RbMo2SbO8 (Pcca)
functional: r2SCAN+rVV10
crystal density: 4.57 g/cm^3
E_compound − E_competing phases: 41 meV/atom
crystal binding energy relative to isolated atoms: 5.23 eV per atom

PbTeI6 (P312)
functional: HSE06 with spin-orbit coupling
proportion of conduction band edge spin polarization along one axis, HSE06 hybrid functional: 57 %
CBM spin splitting (HSE06): 2 meV
energy of the split-off conduction band above the conduction band edge with the HSE06 hybrid functional: 0.617 eV
HSE06 band gap including spin-orbit coupling: 1.33 eV
proportion of spin along one axis at the top of the valence band (HSE06 functional): 44 %
VBM spin splitting (HSE06): 43 meV

K2NiP2 (Cmcm, No. 63)
functional: r2SCAN+rVV10
mean atomic volume: 23.8 Å3/atom
expt.: volume = 24.76 Å³/atom (diffraction)

SrSn2Se3 (P-3m1, No. 164)
functional: r2SCAN+rVV10
mean atomic volume: 28.4 Å3/atom

CuGaAl (F-43m, No. 216)
functional: anisotropic Eliashberg theory in r2SCAN
superconducting transition temperature from anisotropic Eliashberg theory with the r2SCAN functional: 0.0 K

Na2SiO3 (Cc, No. 9)
functional: r2SCAN+rVV10
remark: without LO-TO splitting
highest-frequency Γ mode without LO–TO splitting: 1021 1/cm

K2LiCaAu (P4/nmm)
functional: r²SCAN
ΔE_f: -0.35 eV per atom

Li3PdAg2 (P-3m1, No. 164)
functional: a learned potential, quasi-harmonic to first order, on a structure that the potential relaxed and DFT didn't
α_L (directional avg., 300 K, ML potential): 30.9 10⁻⁶/K
Grüneisen γ (300 K, ML potential): 1.98
thermal pressure coefficient at room temperature from a machine-learning potential: 5.03 MPa/K
linear thermal expansion coefficient along the a axis at room temperature from a machine-learning potential: 30.6 10⁻⁶/K
coefficient of thermal expansion in the b direction at room temperature calculated with a machine learning interatomic potential: 30.6 10⁻⁶/K
linear thermal expansion coefficient α_c at room temperature calculated with a machine learning interatomic potential: 31.5 10⁻⁶/K

Cs2SnBiAs (Pbam, No. 55)
functional: HSE
computed lowest direct bandgap: 1.11 eV

W3CTe3 (P63/m), element: Te
functional: a learned potential, harmonic, on a structure that the potential relaxed and DFT didn't
minimum optical mode frequency at Γ from a machine-learning force field (MLFF, imaginary modes negative): 56 1/cm
highest zone-centre mode wavenumber from an ML force field neglecting LO/TO splitting: 532 1/cm
lowest vibrational wavenumber among modes that double the unit cell (machine-learned force field, negative when imaginary): 31 1/cm
MLIP minimum phonon frequency ω_min (negative if imaginary, otherwise 0): -18 1/cm
highest phonon wavenumber calculated with a machine-learning force field: 533 1/cm

YbPtSn (P-62m)
functional: GGA-PBEsol
product λ⟨ω²⟩ of EPC constant and mean square phonon frequency: 34 meV²
logarithmically averaged phonon energy ħω_log: 9.9 meV

PrAuSb2 (P4/nmm, No. 129)
functional: PBEsol, harmonic
antimony mean force constant ⟨F⟩ calculated with PBEsol: 91 N/m

SrPt2Si2 (P4/nmm, No. 129)
functional: r²SCAN
total solar absorptance of a smooth, flat surface: 35 %
quasi-static Q_LSPR (−ε_1/ε_2) at 633 nm: 0.72
R at 633 nm: 63 %
visible light transmittance of a film 10 nm thick: 39 %
reflectance contrast between polarisations at 633 nm: 16 points
imaginary part of the interband dielectric function averaged over 800–2500 nm: 38.5

MgZnB2O5 (P-1, No. 2)
functional: r²SCAN
net magnetic moment μ: 0.00 μ_B/atom

Zr3Hg (Pm-3m)
functional: r²SCAN
mean atomic volume: 21.7 Å3/atom
expt.: Zr3Hg (Pm-3n): volume = 21.48 Å³/atom (diffraction)

Li2CoF5 (C2/m, No. 12)
functional: r2SCAN+U
maximum local magnetic moment: 3.11 μ_B
μ_0M: 0.00 T
energy advantage of parallel spin alignment over the best alternative arrangement: -2 meV per magnetic atom